Compound; Symmetry; System; observed; Method; Volume [Å³ per atom]
rhombohedral Pt9Ag17P; R3m; non-spin-polarized; -; r²SCAN; 16.5
triclinic Ca8La8MnFe8Sn7O48; P1; -; -; r²SCAN+U; 12.3
monoclinic GeNbTe6; Pm; -; -; r²SCAN+D4; 28.9
beta-yttrium disilicate; C2/m; -; volume = 12.91 Å³/atom (100 K, diffraction); r²SCAN; 13.0
cubic ZrBi; Fm-3m; -; ZrBi (Cmcm): volume = 24.80 Å³/atom (293 K, diffraction); r²SCAN+rVV10; 26.5
orthorhombic BaCuAs2; Cmcm; -; -; r²SCAN+rVV10; 22.5
hexagonal Zr9Mo4Fe; P6_3/mmc; -; -; r²SCAN; 20.1
rhombohedral Pr2Co15Al2; R-3m; -; -; r²SCAN; 13.3
orthorhombic YFe2B6; Immm; -; -; r²SCAN; 8.9
tetragonal ZrGeTe; P4/nmm; -; volume = 21.42 Å³/atom (diffraction); r²SCAN+rVV10; 22.8
rhombohedral Mo7Cr; R-3m; -; -; r²SCAN; 15.3
tetragonal MnCo2Ga8; I4/mmm; -; -; r²SCAN; 16.0
cubic Cu7Au; Fm-3m; -; -; r²SCAN; 12.3
monoclinic CuTiTe2; P2_1/m; -; -; r²SCAN; 23.5
MgIn2O4; Imma; -; -; r²SCAN+rVV10; 12.4
tetragonal ThCo2Sn2; P4/nmm; -; -; r²SCAN; 19.9
FeCoSi; Pnma; -; -; r²SCAN; 11.0
orthorhombic La3Cu4Si4; Immm; -; -; r²SCAN; 19.4
triclinic Y24Cu7CrO48; P-1; -; -; r²SCAN+U; 12.9
LaMg4In2; Pnnm; -; -; r²SCAN; 25.1
Sc2Ge2O7; Fd-3m; -; -; r²SCAN; 10.1
TmN; Fm-3m; -; volume = 13.90 Å³/atom (diffraction); r²SCAN; 13.7
orthorhombic YMnAl; Imma; -; -; r²SCAN; 20.1
rhombohedral LuSc(BO3)2; R-3; -; -; HSE; 10.7
orthorhombic SrAg2SiSe4; I222; -; -; r²SCAN+rVV10; 24.6
tetragonal Pr2ZnBi4; P-4m2; -; -; r²SCAN+rVV10; 29.7
monoclinic Ca7Ag16ZnSe16; C2; -; -; r²SCANh; 23.0
monoclinic ScV2O6; Pc; -; -; r²SCAN+U; 10.7
tetragonal Rb2NiO2; I4/mmm; -; volume = 22.82 Å³/atom (diffraction); r²SCANh; 22.5
tetragonal Zn3BeTe4; I-42m; -; -; r²SCAN; 27.0
jeppeite (K2Ti6O13); C2/m; -; volume = 12.73 Å³/atom (diffraction); HSE; 12.6
cubic ordered Mg0.25Cd0.75Te; P-43m; -; -; r²SCAN+rVV10; 34.3